Simulation summary

C6MoSi4Zr (Pmm2), neutral point defect Va_{Zr}, 48-atom cell, μi = μi(pure element) / DFT (PBEsol) / formation energy 3.20 eV
ZnO (I4/m) / DFT (PBEsol) / cell volume per atom 14.1 Å³ per atom; vs measured: ZnO (P63mc): volume 11.90 Å³/atom (298 K, diffraction)
intermetallic TiMn2Ga5(100) slab (I4/mmm), 9.5 Å thick layer / hybrid DFT (HSE06) (remark: doubtful) / workfunction 4.38 eV
Mg2Sn5 (P4/mbm), (100) surface, 10.4 Å film / WC (remark: doubtful) / near-Fermi-level density of states (DOS, window half-width ≈ 0.2 eV) 0.455 states/eV per atom
intermetallic AgCu6(100) slab (Immm), 5.3 Å thick layer / DFT (LDA) / workfunction 4.44 eV
Ba2Au3CuAs4 (barium gold copper arsenide) (C222) / DFT (PBEsol) / unit-cell parameter a 6.467 Å / lattice parameter b 6.499 Å / unit cell dimension c 10.36 Å
intermetallic Pd4Cd5 (I4/mmm) / DFT (PBEsol) / ΔHf -0.30 eV atom⁻¹
ordered In0.125Al0.875N (Cm), neutral point defect Va_{Al} (site 2 of 5), 32 atoms per supercell / hybrid DFT (HSE06) (remark: doubtful) / calculated largest energy gap near the Fermi level 1.440 eV
SrPdNiGa5 (Imm2), (010) surface, 17.8 Å film / vdW-DF3-opt1 / near-Fermi-level density of states (DOS, window half-width ≈ 0.2 eV) 0.406 states/eV per atom
MoAs2 (molybdenum arsenide) (C2/m), (010) face, 4.9 Å thick layer / DFT (r2SCAN) / workfunction 4.79 eV
V4SiSe8 (F-43m), (001) surface, 14.9 Å film / DFT (r2SCAN) (remark: doubtful) / workfunction 4.78 eV
MgSc2Pd4Sn (R-3m), (11-20) surface, 4.6 Å film / DFT (r2SCAN) / workfunction 3.77 eV